First-principles data

1. rhombohedral As$_2$Ga$_4$In$_3$P$_5$ in R3m: PBEsol calculated minimum direct band gap 0.159 eV
2. monoclinic C$_6$H$_8$N$_2$ in P2$_1$/c, under an applied pressure of 1.5 GPa: DSH calculated minimum direct band gap 6.032 eV
3. triclinic C$_6$H$_3$I$_2$NSe$_3$ in P$\bar{1}$, uniaxial strain ∥ [010]: +1.5%: HSE06+D3 calculated minimum direct band gap 1.030 eV, strain energy per atom 0.029 meV per atom, σ (uniaxial, tension positive) 0.100 GPa
4. Na2ScBiSe2S2 in P2/m, +1.5% biaxial strain in the (001) plane, other dimensions held: PBEsol calculated minimum direct band gap 1.828 eV
5. trigonal Mo$_2$SeTe$_7$W$_2$ in P3m1: LDA calculated minimum direct band gap 0.586 eV
6. orthorhombic Cs$_2$PdSe$_2$ in Immm: PBEsol calculated minimum direct band gap 1.276 eV
7. orthorhombic MgSTe$_3$Zn$_3$ in Amm2, uniaxial strain ∥ [100]: -2%: TASK calculated minimum direct band gap 1.679 eV
8. orthorhombic Cl$_2$OZn$_2$ in Fddd, uniaxial ε_[001] = +1.5%, ε$_⊥$ = 0: LAK calculated minimum direct band gap 3.114 eV
9. rhombohedral Al$_2$BaO$_6$Ti in R$\bar{3}$: DD-r2SCANH calculated minimum direct band gap 6.506 eV
10. rhombohedral Br$_6$In$_2$KSc in R3, under an applied pressure of 3 GPa: evGW@r2SCAN calculated minimum direct band gap 5.011 eV
11. orthorhombic BiO$_6$Pb$_2$Ta in Pmm2: PBEsol calculated minimum direct band gap 1.583 eV
12. monoclinic HfO$_8$Ti$_3$ in Cm, +1% (100) biaxial strain: r2SCAN calculated minimum direct band gap 2.980 eV
13. tetragonal CdNa$_2$Sb$_2$Sr in P$\bar{4}$m2: HSE06 calculated minimum direct band gap 0.929 eV
14. Ga4Al3InAs6Sb2 in Cm, +2.4% uniaxial strain along [100]: HSE06 calculated minimum direct band gap 0.925 eV, hole effective mass (harmonic mean over directions) 0.164 m0, strain energy per atom 5.034 meV per atom, σ (uniaxial, tension positive) 2.555 GPa
15. alpha-NbO2 in I41/a, -0.5% biaxial strain in the (001) plane: rev-vdW-DF2 calculated minimum direct band gap 0.559 eV
16. orthorhombic Al$_2$Se$_5$Sr$_2$ in Ima2: HSE06 calculated minimum direct band gap 1.050 eV
17. C4H12Br6O4Ta2 in P-1: HSE06+D3(BJ) calculated minimum direct band gap 3.673 eV
18. tetragonal BaFeLa$_2$S$_5$ in I4/mcm, spins antiparallel between neighbouring (101) planes: HSE06 calculated minimum direct band gap 2.404 eV, highest spin moment of any atom 3.447 μ_B, total energy with respect to the ferromagnetically initialised solution 4.42 meV per Fe atom
19. C6H4F4Br2P2 in P-1: LDA calculated minimum direct band gap 2.998 eV
20. MgHgS2 in Cm, +2% biaxial strain in the (001) plane: r2SCANh calculated minimum direct band gap 2.014 eV
21. CuPt-ordered AsGa$_2$P in R3m, under an applied pressure of 0.5 GPa: PBEsol calculated minimum direct band gap 0.994 eV; vs experimental value: GaP0.5As0.5 (alloy, F-43m): smallest direct gap = 2.04 eV (polycrystal, 1e+17 carriers per cm³, 300 K, electroreflectance)
22. GaAlSbAs in Pmm2: LDA (VWN) (remark: doubtful: the gap is so narrow that the bands may be crossed or inverted) calculated minimum direct band gap 0.166 eV
23. monoclinic Ge$_6$S$_3$Se$_2$Te in Cm, -1.2% (001) biaxial strain: r2SCAN calculated minimum direct band gap 0.200 eV
24. trigonal Al$_2$GaP$_3$ in P3m1: HSE06 calculated minimum direct band gap 2.924 eV
25. tetragonal MgO$_4$Sn$_3$ in I4mm: HSE06+D3(BJ) calculated minimum direct band gap 2.630 eV, hole effective mass (harmonic mean over directions) 1.464 m0
26. orthorhombic AgClH$_2$O in Pmma, -1% (001) biaxial strain: DD-r2SCANH calculated minimum direct band gap 4.318 eV, median optical transition energy 11.94 eV
27. orthorhombic Ag$_2$AsScSe$_4$ in Imma: r2SCAN (remark: doubtful: the gap is so narrow that the bands may be crossed or inverted) calculated minimum direct band gap 0.721 eV
28. Al5Sb3Te3 in Pmm2, +1.5% biaxial strain in the (001) plane: HSE06 calculated minimum direct band gap 1.542 eV, strain energy per atom 2.980 meV per atom, average in-plane stress (σ$_{xx}$ + σ$_{yy}$)/2 (tensile > 0) 1.028 GPa
29. tetragonal AlLiMg$_2$Te$_4$ in I$\bar{4}$2m: HSE06 calculated minimum direct band gap 3.338 eV
30. monoclinic bismuth disulfide (BiS$_2$) in C2/m: HSE06+D3 calculated minimum direct band gap 1.908 eV
31. trigonal bismuth sulfobromide (BiSBr) in P3m1: HSEsol calculated minimum direct band gap 2.295 eV; vs experimental value: BiSBr (Pnma): smallest direct gap = 2.03 eV (film, photothermal deflection spectroscopy)
32. trigonal Bi$_2$O$_6$U in P$\bar{3}$m1, +1.5% (0001) biaxial strain: r2SCAN+D4 calculated minimum direct band gap 2.043 eV